Simulation summary

| compound | space group | system | method | remark | result | experimental value |
|---|---|---|---|---|---|---|
| InNi₂Y | P6₃/mmc | - | DFT-PBEsol | without LO-TO splitting | highest phonon wavenumber at q = 0 (without LO–TO splitting) 210 cm^-1 | - |
| GaAg₂BO₄ | I4̄ | +1.5% isotropic strain within the (001) plane | PBEsol+D3 | - | volume 11 Å³ per atom | - |
| Cu₂InNi | I4̄m2 | using the NiAgCu₂ cell parameters | DFT-r2SCAN | - | minimum optical phonon frequency ω_min at the Γ point (imaginary modes negative) 135.3 cm^-1 | - |
| Ta₂ZrHfGe₂ | I4mm | - | DFT-HSE06 | - | calculated band-gap energy 0.0 eV | - |
| In3AsS3 | Cm | - | r²SCAN+D4 | - | calculated band-gap energy 0.8 eV | - |
| AlCoVLi | F4̄3m | +1.2% isotropic strain within the (001) plane | DFT-PBEsol | - | volume 12 Å³ per atom | - |
| Rb₂SiH₆ | Fm3̄m | - | MACE-MPA-0 (machine-learned potential) | - | G_VRH 10.07 GPa; E_Hill 26.74 GPa; second-order elastic constant C11 39.52 GPa; second-order elastic constant C12 19.10 GPa; second-order elastic constant C44 9.98 GPa; largest normal-mode wavenumber at the simulation cell's Brillouin-zone center 1753 cm^-1 | - |
| MoW₃S₄O₄ | Pm | -2% strain applied along the [100] axis | HSE06+D3(BJ) | - | calculated E_g (direct) 1.852 eV | - |
| Si₄C₃Ge | P4̄3m | - | DFT (LDA) | - | density of electronic states g(E) within roughly 0.2 eV on either side of the Fermi level 0.146 states/eV per atom | - |
| PbCs₂F₆ | P3̄m1 | pressure: 4.5 GPa | vdW-DF3-opt2 | - | calculated E_g (direct) 3.685 eV | - |
| KCo2P2 | I4/mmm | - | DFT-HSE06 | - | density of electronic states g(E) within roughly 0.2 eV on either side of the Fermi level 0.202 states/eV per atom | - |
| CrSiTe3 | R-3 | - | HISS | - | calculated band-gap energy 1.0 eV | band gap = 0.4 eV (layered rhombohedral R-3, single crystal, 300 K, UV-visible absorption) |
| Bi₂PdSrO₆ | R3 | - | DFT-r2SCAN | without LO-TO splitting | highest phonon wavenumber at q = 0 (without LO–TO splitting) 618 cm^-1 | - |
| In3GaAlSb5 | Cm | - | DFT-PBEsol | - | minimum optical phonon frequency ω_min at the Γ point (imaginary modes negative) 36.28 cm^-1 | - |
| BAl₄Sb₅ | Cm | - | OFR2 | - | effective mass of electrons 0.28 m₀ | - |
| Al₄Ga₂P₃N₃ | P3m1 | - | DFT-r2SCAN | - | enthalpy of formation -0.7 eV per atom | - |
| Ca₂SbH | P4/nmm | - | DFT-r2SCAN | - | directionally averaged hole effective mass (harmonic mean) 0.465 m₀ | - |
| Ga5P2As2Sb | I-4m2 | - | DFT-PBEsol | - | volume 23 Å³ per atom | - |
| Nb₄CN₂ | I4̄m2 | - | DFT-PBEsol | - | enthalpy of formation -1.0 eV per atom | - |
| Au₅Ti | Cmmm | pressure: 15 GPa | CHGNet 0.3.0 (machine-learned potential) | - | minimum optical phonon frequency ω_min at the Γ point (imaginary modes negative) 61.10 cm^-1 | - |
| Ag₄Rb₃KSe₄ | I4mm | - | DFT-PBEsol | - | incompressibility 27 GPa | - |
| Zr3PdZn2 | P4/mmm | - | MACE-MPA-0 (machine-learned potential) | without LO-TO splitting | highest phonon wavenumber at q = 0 (without LO–TO splitting) 167 cm^-1 | - |
| CuAl3P2Se2 | P-4m2 | +1% biaxial strain in the (001) plane | AM05 | doubtful | mean electronic dielectric constant ε_∞ 8.138; directionally averaged long-wavelength refractive index 2.853 | - |
| IrCuAl₄ | I422 | - | DFT-PBEsol | - | density of electronic states g(E) within roughly 0.4 eV on either side of the Fermi level 0.398 states/eV per atom; largest normal-mode wavenumber at the simulation cell's Brillouin-zone center 348.7 cm^-1 | - |
| BiIn₂SbSe₄ | P2/m | -0.8% isotropic strain within the (001) plane | DFT-PBEsol | - | minimum optical phonon frequency ω_min at the Γ point (imaginary modes negative) 40.51 cm^-1 | - |
| MnFeAgAl3 | I4/mmm | - | DFT-PBEsol | - | energy of mixing ΔE_mix (reference states: Fe₂AgAl₃ and Mn₂AgAl₃, both in space group P4/mmm) 17.42 meV/atom; Poisson's ratio (Voigt–Reuss–Hill average) 0.331; polycrystalline longitudinal elastic wave velocity v_l 5.821 km s⁻¹; S-wave velocity of the polycrystalline material 2.927 km s⁻¹; elastic-constant Debye temperature T_D 412.9 K | - |
| BaSnSeO6 | P312 | - | DFT-r2SCAN | doubtful | directionally averaged hole effective mass (harmonic mean) 6.801 m₀ | - |
| Zn₆Zr₄NbTi | I4/mmm | - | DFT-PBEsol | doubtful: the cell and its end members may not have kept one structure | energy of mixing ΔE_mix (reference states: TiZr₂Zn₃ and NbZr₂Zn₃, both in space group P4/mmm) 13.09 meV/atom | - |
| In₂YNaI₆ | R3 | - | SevenNet-0 (machine-learned potential) | - | enthalpy of formation -1.1 eV per atom | - |
| TiAlCo4 | F-43m | - | DFT-PBEsol | doubtful: two programs disagree under PBEsol | density of electronic states g(E) within roughly 0.2 eV on either side of the Fermi level 1.290 states/eV per atom; largest local magnetic moment (spin contribution) 0.487 μ_B | - |
| RhKSe₂ | R3̄m | - | DFT-HSE06 | - | calculated band-gap energy 1.8 eV | - |
| Li2TlGaS4 | I-4 | - | PET-OMAD-S+D3(BJ) (machine-learned potential) | - | second-order elastic constant C44 25.75 GPa; Poisson's ratio (Voigt–Reuss–Hill average) 0.327; polycrystalline longitudinal elastic wave velocity v_l 4.022 km s⁻¹; S-wave velocity of the polycrystalline material 2.041 km s⁻¹; elastic-constant Debye temperature T_D 248.7 K | - |